Task: estimate the PBEsol result for antifluorite disodium selenide (biaxially strained by +2% in the (001) plane).
Answer: isotropic aggregate VP 4.020 km/s, shear sound speed (polycrystalline) 2.380 km/s and ΘD (elastic) 262.7 K

Q: What does PET-OMAD-S (machine-learned potential) give for zinc-blende CdTe in F-43m?
A: The isotropic aggregate VP is 3.187 km/s, the shear sound speed (polycrystalline) is 1.533 km/s and the ΘD (elastic) is 157.9 K.
In experiments on it, the longitudinal speed of sound is 3.4 km/s (zincblende, 300 K), the transverse speed of sound is 1.7 km/s (zincblende, 300 K) and the Debye temperature is 162 K (cubic, 300 K).

Q: What does PET-OMAD-S (machine-learned potential) give for rock-salt InN in Fm-3m?
A: The isotropic aggregate VP is 5.988 km/s, the shear sound speed (polycrystalline) is 3.424 km/s and the ΘD (elastic) is 487.1 K.
In experiments on InN (P63mc), the Debye temperature is 674 K (300 K).

Q: What does PBEsol give for Hf3ZrN4 in Pm-3m?
A: The isotropic aggregate VP is 6.449 km/s, the shear sound speed (polycrystalline) is 3.712 km/s and the ΘD (elastic) is 544.8 K.

Q: What does PBEsol give for HfZr3Ni4Sn4 in P-43m?
A: The isotropic aggregate VP is 5.305 km/s, the shear sound speed (polycrystalline) is 3.052 km/s and the ΘD (elastic) is 381.2 K.

Task: estimate the PET-OMat-S (machine-learned potential) result for CoRuSi in No. 216.
Answer: isotropic aggregate VP 5.245 km/s, shear sound speed (polycrystalline) 2.023 km/s and ΘD (elastic) 284.4 K

Q: What does PBEsol give for Pb2MoWO8 in I-4?
A: The isotropic aggregate VP is 3.766 km/s, the shear sound speed (polycrystalline) is 1.838 km/s and the ΘD (elastic) is 250.7 K.

Q: What does PBEsol give for WVSi₄ in No. 65?
A: The isotropic aggregate VP is 7.660 km/s, the shear sound speed (polycrystalline) is 4.780 km/s and the ΘD (elastic) is 667.2 K.

Q: What does PET-MAD-S 1.6 (machine-learned potential) give for Mo₂WNb in No. 225?
A: The isotropic aggregate VP is 5.090 km/s, the shear sound speed (polycrystalline) is 2.833 km/s and the ΘD (elastic) is 370.6 K.

Q: What does MACE-MPA-0 (machine-learned potential) give for MoTi in No. 221?
A: The isotropic aggregate VP is 4.347 km/s, the shear sound speed (polycrystalline) is 1.230 km/s and the ΘD (elastic) is 166.2 K.

Task: estimate the PBEsol result for Y₃LiNa₂S₆ in No. 12.
Answer: isotropic aggregate VP 5.253 km/s, shear sound speed (polycrystalline) 3.094 km/s and ΘD (elastic) 368.1 K

Task: estimate the PBEsol result for alpha-elemental tin (biaxially strained by +0.75% in the (110) plane).
Answer: isotropic aggregate VP 3.522 km/s, shear sound speed (polycrystalline) 1.976 km/s and ΘD (elastic) 199.6 K
In experiments on unstrained Sn (I41/amd), the longitudinal speed of sound is 3320 m/s (298 K, rolled) and the transverse speed of sound is 1594 m/s (293 K). In experiments on unstrained Sn (gray, Fd-3m), the Debye temperature is 210 K (calorimetric, low-temperature limit).

Q: What does PBEsol give for AgLiCl₂ in No. 123?
A: The isotropic aggregate VP is 3.976 km/s, the shear sound speed (polycrystalline) is 1.798 km/s and the ΘD (elastic) is 226.0 K.

Q: What does PBEsol give for Nowotny–Juza CdLiN?
A: The isotropic aggregate VP is 4.815 km/s, the shear sound speed (polycrystalline) is 2.240 km/s and the ΘD (elastic) is 323.9 K.

Q: What does PET-OMAD-S (machine-learned potential) give for B2 ScCu in Pm-3m?
A: The isotropic aggregate VP is 5.152 km/s, the shear sound speed (polycrystalline) is 2.734 km/s and the ΘD (elastic) is 357.0 K.

Q: What does PBEsol give for tetragonal titanium(II) hydride?
A: The isotropic aggregate VP is 6.838 km/s, the shear sound speed (polycrystalline) is 2.551 km/s and the ΘD (elastic) is 451.6 K.

Q: What does MACE-MPA-0 (machine-learned potential) give for rock-salt ScAs in Fm-3m?
A: The isotropic aggregate VP is 5.732 km/s, the shear sound speed (polycrystalline) is 3.414 km/s and the ΘD (elastic) is 409.8 K.

Task: estimate the PBEsol result for zinc telluride (+3% uniaxial strain parallel to [111]).
Answer: isotropic aggregate VP 3.746 km/s, shear sound speed (polycrystalline) 2.058 km/s and ΘD (elastic) 223.8 K
In the lab, ZnTe (F-43m) shows a Debye temperature of 225 K (from low-temperature elastic constants, on a single crystal). In the lab, unstrained ZnTe (F-43m) shows a longitudinal speed of sound of 3.8 km/s (298 K).

Q: What does PET-OMAD-S (machine-learned potential) give for Cu3Au-type PbPt₃?
A: The isotropic aggregate VP is 3.567 km/s, the shear sound speed (polycrystalline) is 1.549 km/s and the ΘD (elastic) is 203.2 K.

Q: What does PET-OMAD-S (machine-learned potential) give for fluorite-type In₂Pt?
A: The isotropic aggregate VP is 3.509 km/s, the shear sound speed (polycrystalline) is 1.565 km/s and the ΘD (elastic) is 188.8 K.

Task: estimate the LDA result for In₃TiN₄ in No. 221.
Answer: isotropic aggregate VP 6.363 km/s, shear sound speed (polycrystalline) 3.398 km/s and ΘD (elastic) 499.4 K

Task: estimate the LDA result for ordered In₀.₇₅Ga₀.₂₅Sb in No. 215.
Answer: isotropic aggregate VP 3.729 km/s, shear sound speed (polycrystalline) 2.025 km/s and ΘD (elastic) 212.5 K

Task: estimate the PET-OMAD-S (machine-learned potential) result for platinum diarsenide in No. 205.
Answer: isotropic aggregate VP 4.797 km/s, shear sound speed (polycrystalline) 2.687 km/s and ΘD (elastic) 340.3 K
When it is measured, the Debye temperature is 325 K (approximate).

Task: estimate the PBE result for ordered Cs₀.₂₅K₀.₇₅I in No. 221.
Answer: isotropic aggregate VP 2.308 km/s, shear sound speed (polycrystalline) 1.272 km/s and ΘD (elastic) 114.1 K

Q: What does PET-OMAD-S (machine-learned potential) give for palladium (at 4 GPa)?
A: The isotropic aggregate VP is 4.665 km/s, the shear sound speed (polycrystalline) is 1.754 km/s and the ΘD (elastic) is 244.3 K.
Experiment gives Pd (Fm-3m) at ambient pressure a longitudinal speed of sound of 4.68 km/s and a Debye temperature of 275 K (from elastic constants, elastic constants extrapolated to 0 K). Experiment gives Pd (fcc, Fm-3m) at ambient pressure a transverse speed of sound of 1.9 km/s.

Q: What does PBEsol give for B1 cadmium monoxide?
A: The isotropic aggregate VP is 5.090 km/s, the shear sound speed (polycrystalline) is 2.451 km/s and the ΘD (elastic) is 348.5 K.
When CdO (Fm-3m) is measured, the Debye temperature is 415 K (cubic).

Task: estimate the PBEsol result for Y2BiAs in P4/mmm.
Answer: isotropic aggregate VP 4.202 km/s, shear sound speed (polycrystalline) 2.424 km/s and ΘD (elastic) 266.7 K

Q: What does PBE give for rock salt rubidium bromide?
A: The isotropic aggregate VP is 2.535 km/s, the shear sound speed (polycrystalline) is 1.413 km/s and the ΘD (elastic) is 133.5 K.
When RbBr (Fm-3m) is measured, the longitudinal speed of sound is 2.587 km/s (NaCl structure, polycrystal, derived from elastic constants and density, VRH average), the transverse speed of sound is 1.4 km/s (at 298 K) and the Debye temperature is 136.5 K (from elastic constants, ultrasonic elastic constants at low temperature).

Task: estimate the MACE-MPA-0 (machine-learned potential) result for rock salt scandium monosulphide in No. 225.
Answer: isotropic aggregate VP 7.199 km/s, shear sound speed (polycrystalline) 4.139 km/s and ΘD (elastic) 525.9 K

Q: What does PET-OMAD-S (machine-learned potential) give for In4SbAs3 in P-43m?
A: The isotropic aggregate VP is 3.879 km/s, the shear sound speed (polycrystalline) is 2.097 km/s and the ΘD (elastic) is 224.8 K.

Q: What does PET-OMAD-S (machine-learned potential) give for Au₃Cd in No. 221?
A: The isotropic aggregate VP is 3.056 km/s, the shear sound speed (polycrystalline) is 1.060 km/s and the ΘD (elastic) is 138.2 K.

Task: estimate the PBEsol result for Ti in P6/mmm.
Answer: isotropic aggregate VP 6.496 km/s, shear sound speed (polycrystalline) 3.628 km/s and ΘD (elastic) 473.4 K
In the lab, Ti (P63/mmc) shows a longitudinal speed of sound of 6.1 km/s (isotropic). In the lab, Ti (hcp, P63/mmc) shows a Debye temperature of 420 K (determined near 4 K). In the lab, Ti (phase not stated) shows a transverse speed of sound of 3125 m/s, or 3.125 km/s (polycrystal, 293 K, isotropic, unbounded solid).